First-principles data

Crystal	Symmetry	measured	Functional	Bulk modulus [GPa]
Li4(OH)3Cl	P21/m	-	r2SCAN+rVV10	27
HgAsO₃	P3̄1m, trigonal	-	r2SCAN+rVV10	107
CsCl-type PbSe	-	PbSe (cubic, Fm-3m): bulk modulus = 47.7 GPa (from elastic constants)	r2SCAN+rVV10	57
δ-TaN	-	TaN (phase not stated): bulk modulus = 288 GPa	r2SCAN+rVV10	361
Nb₆InC₄	Cmcm, orthorhombic	-	r2SCAN	223
Sc₅Sb₄S	I4/mmm, tetragonal	-	r2SCAN	73
Pa₃Ru₉B₂	P3̄m1, trigonal	-	r2SCAN	247
AlB₂	P6/mmm, hexagonal	bulk modulus = 170 GPa	r2SCAN+rVV10	195
Nd2CoOs3	R-3m	-	r2SCAN	175
CaRhBi	Pnma	-	PBEsol	80
Co₇Ge	Pmm2, orthorhombic	-	r2SCAN	206
Ca₃Cu₆Zn₂	Im3̄m, cubic	-	r2SCAN	67
KScSe₂	R3̄m, rhombohedral	-	r2SCAN	45
Y₂W₂O₇	C2/m, monoclinic	-	r2SCAN+U	194
PdV₂O₆	P1̄, triclinic	-	r2SCAN+U	77
Ca₂In₂S₅	P3̄m1, trigonal	-	r2SCAN+rVV10	43
Na₂Ni₃O₅	P1̄, triclinic	-	r2SCAN+U	139
SnSb₂Te₄	R3̄m, rhombohedral	bulk modulus = 31.6 GPa (300 K, high-pressure powder XRD)	r2SCAN	23
Sc₃InO₂	Pmmn, orthorhombic	-	r2SCAN	80
V₃Ni	Pm3̄n, cubic	-	r2SCAN	202
Sc₃NbPd₁₂	P4/mmm, tetragonal	-	r2SCAN	171
MgSbO₃	R3, rhombohedral	-	r2SCAN	127
AgAlSeS	I2₁2₁2₁, orthorhombic	-	r2SCAN	63
Sr₂RhO₄	I4₁/acd, tetragonal	-	r2SCAN	134